AlIrRuZr (F-43m); r2SCAN+rVV10; V/N: 15.4 Å3/atom
ordered Cs0.5Rb0.5SrP (P4mm); PET-MAD-S 1.6 (machine-learned potential); V/N: 38.2 Å3/atom
GaAl3BP5 (R3m), -1% biaxial strain in the (0001) plane; PBEsol; V/N: 18.3 Å3/atom
ordered Cd0.4Zn0.6O (Cm), uniaxially strained by +2.4% along [100]; PBEsol; V/N: 13.3 Å3/atom
WNbGe2 (P-6m2); optB88-vdW; V/N: 17.0 Å3/atom
CrB-type NbB (Cmcm), +1.5% biaxial strain in the (010) plane; PBEsol; V/N: 11.5 Å3/atom [experiment: unstrained NbB (Cmcm): volume = 11.39 Å³/atom (diffraction)]
trigonal cesium nonachlorodibismuthate; PBEsol; V/N: 33.5 Å3/atom
Al2InP2As (P3m1); r2SCAN; V/N: 22.9 Å3/atom
Al3Rh (C2/c); optB88-vdW (remark: doubtful: it relaxed to a cell whose proportions differ from the given one's by over 8%); V/N: 15.3 Å3/atom
K2Ba2BiSb (P-4m2), -1.5% biaxial strain in the (100) plane; PBEsol; V/N: 45.2 Å3/atom
Sb2GeS (I-42d); PBEsol; V/N: 27.9 Å3/atom
AlPt2Sr (R-3m); PBEsol; V/N: 21.5 Å3/atom